{"formula": "Nb2TaMo", "sg": "Pmmm", "case": "on the lattice of Nb2WMo", "xc": "LDA", "near-Fermi-level density of states (DOS, window half-width ≈ 0.2 eV) [states/eV per atom]": 1.043, "mean Fermi speed [10⁵ m/s]": 5.752}
{"formula": "Cu1 La1 Y1 Zn1", "sg": "#216", "xc": "HSE06", "theoretical band gap Eg [eV]": 0.00}
{"formula": "P2 Se1", "sg": "#11", "case": "biaxially strained by -0.75% in the (001) plane", "xc": "HSE06+D3(BJ)", "volume [A^3/atom]": 19.3}
{"formula": "Fe1 Nb9 Ru2", "sg": "#12", "xc": "PBEsol", "polycrystalline longitudinal elastic wave velocity vl [km/s]": 5.891, "S-wave velocity of the polycrystalline material [km/s]": 2.961, "θD from elastic constants [K]": 391.6}
{"formula": "B4 N1 P3", "sg": "#44", "case": "biaxially strained by +1% in the (010) plane", "xc": "LDA", "E_strain [meV atom⁻¹]": 5.122, "mean in-plane stress (negative in compression) [GPa]": 5.889}
{"formula": "Nb1 Pd2 Zn3", "sg": "#99", "xc": "MACE-MPA-0 (machine-learned potential)", "remark": "without LO-TO splitting", "highest Γ-point phonon frequency [cm⁻¹]": 189}
{"formula": "Al1 As2 In5 P4", "sg": "#156", "case": "lattice parameters set to In5AlP4Sb2 values", "xc": "PET-OMat-S (machine-learned potential)", "remark": "without LO-TO splitting", "highest Γ-point phonon frequency [cm⁻¹]": 381}
{"formula": "Al2 Ga1 N4 Y1", "sg": "#25", "case": "uniaxially strained by +1.2% along [010]", "xc": "MACE-MPA-0+D3(BJ) (machine-learned potential)", "remark": "without LO-TO splitting", "highest Γ-point phonon frequency [cm⁻¹]": 687}
{"formula": "Sc2VC2", "sg": "C2/c", "xc": "r2SCAN", "volume [A^3/atom]": 13.6}
{"formula": "Au2 Ca1 Ga2 Sc1", "sg": "#164", "xc": "HSE06", "theoretical band gap Eg [eV]": 0.00}
{"formula": "Ta3TiV2C6", "sg": "P4mm", "xc": "PBEsol", "remark": "without LO-TO splitting", "highest Γ-point phonon frequency [cm⁻¹]": 733}
{"formula": "Al2 In1 Ni3", "sg": "#123", "xc": "HSE12s", "near-Fermi-level density of states (DOS, window half-width ≈ 0.2 eV) [states/eV per atom]": 0.259}
{"formula": "Al1 Nb2 Ru6 Ti3", "sg": "#12", "xc": "PET-OMat-S (machine-learned potential)", "ΔHf [eV per atom]": -0.59}
{"formula": "O2 P1", "sg": "#204", "xc": "rVV10", "theoretical direct band gap [eV]": 3.394}
{"formula": "Ca1 Hg1 O2", "sg": "#194", "xc": "r2SCAN", "remark": "doubtful: two programs disagree under PBEsol", "mean NN distance [Å]": 2.065}
{"formula": "As1 Ba4 Bi1 Cd2 Sb2", "sg": "#6", "xc": "r2SCAN", "ΔHf [eV per atom]": -1.01}
{"formula": "Fe3 O5 Sr2", "sg": "#65", "case": "lattice parameters set to Sr2Cu3O5 values", "xc": "HSE06", "remark": "doubtful: it relaxed to a cell whose proportions differ from the given one's by over 8%", "magnetization M [μB per atom]": 1.20}
{"formula": "In3BN2P2", "sg": "P-4m2", "case": "+1.5% biaxial strain in the (001) plane", "xc": "PBEsol", "volume [A^3/atom]": 16.8}
{"formula": "B1 In1 Ni1 Rh2", "sg": "#123", "xc": "MACE-MPA-0 (machine-learned potential)", "modulus of rigidity (Hill average) [GPa]": 69.13, "Young's modulus (Voigt–Reuss–Hill average) [GPa]": 183.1, "elastic stiffness c11 [GPa]": 321.3, "elastic stiffness c12 [GPa]": 112.3, "elastic stiffness c13 [GPa]": 105.6, "elastic stiffness c33 [GPa]": 278.2}
{"formula": "Mo2 Ni1 Pt3", "sg": "#187", "xc": "PET-OMat-S (machine-learned potential)", "elastic stiffness c44 [GPa]": 83.36, "Poisson's ratio (Hill)": 0.370, "polycrystalline longitudinal elastic wave velocity vl [km/s]": 4.477, "S-wave velocity of the polycrystalline material [km/s]": 2.031, "θD from elastic constants [K]": 277.3}
{"formula": "Cd1 Cs2 O4 Zn2", "sg": "#12", "xc": "LDA", "volume [A^3/atom]": 16.7}
{"formula": "Al1 N2 Sc1", "sg": "#12", "case": "biaxially strained by -3% in the (100) plane", "xc": "r2SCAN", "εs": 35.2}
{"formula": "Ir1 Rh1 Ta1 Zn1", "sg": "#119", "case": "uniaxially strained by +0.75% along [001]", "xc": "r2SCAN", "near-Fermi-level density of states (DOS, window half-width ≈ 0.2 eV) [states/eV per atom]": 0.280, "mean Fermi speed [10⁵ m/s]": 7.405, "E_strain [meV atom⁻¹]": 0.574, "axial stress under uniaxial loading (tensile positive) [GPa]": 1.326}
{"formula": "Al4 In1 Sb5", "sg": "#82", "xc": "r2SCAN", "εs": 12.4}
{"formula": "alpha-quartz GeO2", "xc": "PBEsol", "elastic stiffness c33 [GPa]": 103.2, "elastic stiffness c44 [GPa]": 31.72, "Poisson's ratio (Hill)": 0.231, "polycrystalline longitudinal elastic wave velocity vl [km/s]": 4.115, "S-wave velocity of the polycrystalline material [km/s]": 2.435, "θD from elastic constants [K]": 336.3, "experiment": "C33 = 118.8 GPa (single crystal, Brillouin scattering), C44 = 38.6 GPa (single crystal, Brillouin scattering), longitudinal speed of sound = 4.1 km/s (α-quartz, polycrystal), transverse speed of sound = 2.55 km/s (α-quartz, polycrystal); GeO2 (amorphous): Debye temperature = 307 K (from elastic constants, sound velocities); GeO2 (amorphous, vitreous): Poisson's ratio = 0.19 (77 K)"}
{"formula": "La1 Pt4 Zn1", "sg": "#187", "xc": "HSE06", "theoretical band gap Eg [eV]": 0.00}
{"formula": "Cs2 Mg1 Si1 Te4", "sg": "#121", "xc": "HSE06", "theoretical direct band gap [eV]": 2.494, "hole effective mass (harmonic mean over directions) [mₑ]": 0.594}
{"formula": "Al1 P1", "sg": "#136", "xc": "r²SCAN+D3(BJ)", "volume [A^3/atom]": 21.2}
{"formula": "Br8 Cs3 Rb1", "sg": "#8", "xc": "r2SCAN", "volume [A^3/atom]": 45.6}
{"formula": "Si2SeS3", "sg": "P21", "xc": "MACE-MPA-0+D3(BJ) (machine-learned potential)", "B0 [GPa]": 17}
{"formula": "Ni6 Ta1 V1", "sg": "#65", "case": "uniaxially strained by +3% along [100]", "xc": "r²SCAN+SOC", "theoretical band gap Eg [eV]": 0.00}
{"formula": "Au2 Cu1 Sn1", "sg": "#160", "case": "biaxially strained by -1.5% in the (10-10) plane", "xc": "PBEsol", "volume [A^3/atom]": 18.4}